compound; symmetry; case; functional; remark; result; experiment
Na; Im-3m; -; r2SCAN; -; "shear modulus 3 GPa; Young's modulus 8 GPa"; shear modulus 2.53 GPa, Young's modulus 3.9 GPa (polycrystal, 295 K, nanoindentation)
Ba3Sn2; P43212; -; HSE06; -; "calculated least direct gap 0.92 eV; calculated band gap with spin-orbit coupling 0.70 eV; density 5.37 g/cm³; energy above competing phases -2 meV/atom"; -
Sn4In7Cd4CrAs16; I-4; -; r2SCANh; -; formation energy -0.28 eV/atom; -
Pt2Ge5; C2/c; B interstitial defect (B_{i}); r2SCAN; -; "binding energy of one added B atom -1.54 eV; volume that one added B atom takes up 11.9 Å³; change of the cell's net moment with one B atom added 0.00 μB"; -
Ni4Sc3Ge4; Immm; -; r2SCAN; -; surface energy of the lowest termination of the easiest face 1.32 J/m²; -
delta-Al3FeSi2; Pbcn; -; r2SCAN, from the Fermi surface; -; mean plasma frequency 2.73 eV; -
SnCu2; P4/nmm; -; r2SCAN+rVV10; with most of the surface rearranged; "elongation of the equilibrium shape 1; flatness of the equilibrium shape 1.22; share of the equilibrium shape on its main form of face 33 %; mean surface energy of the equilibrium shape 1.189 J/m²; formation energy of a 5 nm particle 0.161 eV per atom; sphericity of the equilibrium shape 0.96"; -
In4Se3; Pnnm; -; HSEsol; -; net magnetic moment 0.00 μB/atom; -